{"compound": "Cs2NiPdF6 (cesium nickel palladium fluoride)", "space_group": "P4/mmm, tetragonal", "method": "r²SCAN+U fit to orders", "magnon bandwidth by the fit to orders [meV]": 350, "Curie-Weiss temperature by the fit to orders [K]": -678, "magnon speed by the fit to orders [km/s]": 45.1, "mean-field Néel temperature by the fit to orders [K]": 898}
{"compound": "Er2Ti2ReSi3 (erbium titanium rhenium silicide)", "space_group": "I4/m, tetragonal", "method": "DFT-r2SCAN", "remark": "4f moments left out", "net magnetic moment [μB/atom]": 0.0}
{"compound": "BrSSb", "space_group": "Pmc21, orthorhombic", "method": "r²SCAN+D4", "net magnetic moment [μB/atom]": 0.0}
{"compound": "Ba4Nb2O9 (barium niobium oxide)", "space_group": "P-3m1, trigonal", "method": "DFT-r2SCAN", "volume [Å³/atom]": 17}
{"compound": "B2O5Th", "space_group": "P21/m, monoclinic", "method": "DFT-HSE06", "computed band gap [eV]": 6.4}
{"compound": "GeSe2", "space_group": "Fdd2, orthorhombic", "method": "r²SCAN+rVV10", "net magnetic moment [μB/atom]": 0.0}
{"compound": "AsCd3ISe4", "space_group": "P63mc, hexagonal", "method": "r²SCAN+D4", "computed band gap [eV]": 2.1}
{"compound": "Na7Lu7Cd2O16", "space_group": "P222", "method": "DFT-r2SCAN", "electronic permittivity by r2SCAN": 3.74}
{"compound": "RbSiH3", "space_group": "P21/m", "method": "G0W0 from r²SCAN", "computed excess of the least direct gap over the band gap by G0W0, before the exciton [eV]": 0.28}
{"compound": "YbCrO3", "space_group": "Pnma", "system": "valence: 3, double counting: following, kelvin: 600", "method": "PBEsol+DMFT at 600 K with no 4f levels on trivalent Yb", "magnetic ions' share of the states at the poorer edge of the gap by DMFT, taken as 0 if there is no gap or a wide band sets it [%]": 77}
{"compound": "NaNiMn2O6 (sodium nickel manganese oxide)", "space_group": "Cm, monoclinic", "method": "DFT-PBE", "largest atomic moment [μB]": 2.40, "magnetisation [T]": 0.47, "lead of parallel spins over the best other order [meV per magnetic atom]": 0.0}
{"compound": "O5STc", "space_group": "C2/c, monoclinic", "method": "DFT-r2SCAN", "formation energy [eV/atom]": -1.4}
{"compound": "Co2FO4P", "space_group": "I41/amd, tetragonal", "method": "r²SCAN+rVV10", "largest altermagnetic splitting [eV]": 0.57, "mean altermagnetic splitting [eV]": 0.104, "lead of the best altermagnetic order over the best other [meV per magnetic atom]": 5.4}
{"compound": "A15 SbV3", "space_group": "Pm-3n, cubic", "method": "DFT-PBE", "volume [Å³/atom]": 15, "measured": "volume = 15.07 Å³/atom (diffraction)"}
{"compound": "Nb2Rh6B", "space_group": "P4/mmm", "method": "DFT-r2SCAN", "computed band gap [eV]": 0.0}
{"compound": "NaReO4 (sodium rhenium oxide)", "space_group": "Cmcm, orthorhombic", "system": "start: r²SCAN", "method": "GW (G0W0 from r²SCAN)", "computed band gap [eV]": 7.7}
{"compound": "α-AlLiO2", "space_group": "R-3m, rhombohedral", "method": "DFT-r2SCAN", "density [g/cm³]": 3.42, "energy above competing phases [meV/atom]": -83, "cohesive energy [eV/atom]": 5.68, "measured": "density = 3.41 g/cm³ (α)"}
{"compound": "MgPt2Cu", "space_group": "P4/mmm", "method": "DFT-PBE", "formation energy [eV/atom]": -0.5}
{"compound": "RhSb", "space_group": "P63/mmc", "method": "DFT-r2SCAN", "density [g/cm³]": 9.74, "energy above competing phases [meV/atom]": 8, "cohesive energy [eV/atom]": 4.51, "states at Fermi level [per eV per atom]": 0.43, "measured": "RhSb (Pnma): density = 10.27 g/cm³ (X-ray density)"}
{"compound": "RbBeAs", "space_group": "P63/mmc", "method": "r²SCAN+rVV10", "computed band gap [eV]": 1.0}
{"compound": "Mn3B (manganese boride)", "space_group": "R-3m, rhombohedral", "method": "DFT-r2SCAN", "largest atomic moment [μB]": 3.56, "magnetisation [T]": 0.00, "size of the spin polarisation at Fermi level [%]": 0.0, "lead of parallel spins over the best other order [meV per magnetic atom]": -171}
{"compound": "La-Co compound La5Co19", "space_group": "R-3m, rhombohedral", "method": "DFT-r2SCAN", "volume [Å³/atom]": 15}
{"compound": "BaReO3 (barium rhenium oxide)", "space_group": "Pm-3m, cubic", "method": "DFT-HSE06", "largest atomic moment [μB]": 1.32, "magnetisation [T]": 0.00}
{"compound": "TaW6Ge", "space_group": "I4/mcm", "method": "DFT-r2SCAN", "formation energy [eV/atom]": 0.2}
{"compound": "double perovskite BaLaMn2O6", "method": "DFT-r2SCAN", "shear modulus [GPa]": 107, "Young's modulus [GPa]": 268}
{"compound": "SrGe(BO3)2", "space_group": "R-3", "method": "AFQMC on cohesion (against r²SCAN)", "correction by AFQMC to the cohesive energy [eV per atom]": -0.04}
{"compound": "K2MgS4Si", "space_group": "C2, monoclinic", "method": "HSEsol", "computed least direct gap [eV]": 4.24, "density [g/cm³]": 2.02, "energy above competing phases [meV/atom]": 42}
{"compound": "LiV3O6 (lithium vanadium oxide)", "space_group": "R3, rhombohedral", "method": "DFT-r2SCAN", "volume [Å³/atom]": 10}
{"compound": "AgHgAuS2 (silver mercury gold sulfide)", "space_group": "P21, monoclinic", "method": "DFT-r2SCAN", "formation energy [eV/atom]": -0.1}
{"compound": "Li2PtO2", "space_group": "Immm", "method": "DFT-r2SCAN", "computed least direct gap [eV]": 2.47}
{"compound": "MnPO4·H2O", "space_group": "C2/c", "method": "r²SCAN+U+rVV10", "density [g/cm³]": 3.19, "energy above competing phases [meV/atom]": -36}
{"compound": "Sr2RhH5", "space_group": "P4/nmm", "method": "DFT-PBE", "volume [Å³/atom]": 14}